With DFT (r2SCAN), we obtain for sodium lithium carbonate (NaLiCO3) (No. 174) a formation energy of -2.0 eV/atom. With DFT (r2SCAN), we obtain for GaOsW6 (No. 200) a formation energy of 0.1 eV/atom. Calculations on Li2MnO3 (No. 70) with r2SCAN+U yield a formation energy of -2.2 eV/atom. Experimentally, Li2MnO3 (C2/m) has a formation enthalpy of -1230 kJ/mol (powder, quoted experimental value). Calculations on Cs2P2S6 (No. 71) with r2SCAN+rVV10 yield a formation energy of -0.9 eV/atom. Calculations on double perovskite barium manganese tungstate with hybrid DFT (HSE06) yield a formation energy of -2.6 eV/atom. Calculations on Ga3Nb (No. 139) with DFT (PBE) yield a formation energy of -0.3 eV/atom. Calculations on caesium perchlorate (CsClO4) (No. 160) with hybrid DFT (HSE06) yield a formation energy of -0.6 eV/atom. When CsClO4 (Pnma) is measured, the formation enthalpy is -105.81 kcal/mol (298 K). With DFT (PBE), we obtain for CrGePt6 (No. 225) a formation energy of -0.2 eV/atom. With DFT (r2SCAN), we obtain for B2BaC2 (No. 127) a formation energy of -0.3 eV/atom. Calculations on NaSbSr (No. 62) with r2SCAN+rVV10 yield a formation energy of -1.0 eV/atom. With DFT (PBE), we obtain for LiRuSn4 (No. 140) a formation energy of -0.2 eV/atom. With DFT (r2SCAN), we obtain for CrLi3N3 (No. 20) a formation energy of -0.6 eV/atom.